Experiment gives LiZnN (F-43m) a volume of 9.67 Å³/atom (diffraction). GGA-PBE predicts that half-Heusler lithium zinc nitride has an average volume per atom of 10 Å3/atom.

GGA-PBE predicts that ordered Sc0.6In0.4N (space group R-3m) (under biaxial strain of +1.5% in the (0001) plane) has an average volume per atom of 12 Å3/atom.

Experiment gives Fe2O3 (R-3c) a volume of 10.09 Å³/atom (diffraction). MACE-MPA-0 (machine-learned potential) predicts that Fe2O3 (ferric oxide) (space group R-3c) has an average volume per atom of 11 Å3/atom.

GGA-PBE gives TiMoRu2 (space group P4/mmm) an average volume per atom of 15 Å3/atom.

In experiments on unstrained BiFeO3 (R3c), the volume is 12.46 Å³/atom (298 K, diffraction). GGA-PBEsol gives rhombohedral bismuth ferrite (under biaxial strain of +0.75% in the (0001) plane) an average volume per atom of 12 Å3/atom.

MACE-MPA-0 (machine-learned potential) gives Ga2NP (space group P3m1) an average volume per atom of 16 Å3/atom.

PBE+D3(BJ) gives Pt3TeSe5 (space group P3m1) (under biaxial strain of +4.5% in the (0001) plane) an average volume per atom of 21 Å3/atom.

GGA-PBEsol gives Cu2ScAlO4 (space group P-6m2) (under biaxial strain of +1.5% in the (11-20) plane) an average volume per atom of 11 Å3/atom.

GGA-PBEsol gives ZrAl (space group P4/mmm) (-1.6% uniaxial strain along [001]) an average volume per atom of 19 Å3/atom.

GGA-PBEsol predicts that Rb2Ca2AsSb (space group P4mm) (+1% biaxial strain in the (001) plane) has an average volume per atom of 37 Å3/atom.

Measurements on Ag3Sn (Pmmn) find a volume of 18.49 Å³/atom (diffraction). GGA-PBEsol predicts that orthorhombic Ag3Sn has an average volume per atom of 18 Å3/atom.

PBE+U predicts that pyrochlore Lu2V2O7 (space group Fd-3m) has an average volume per atom of 11 Å3/atom.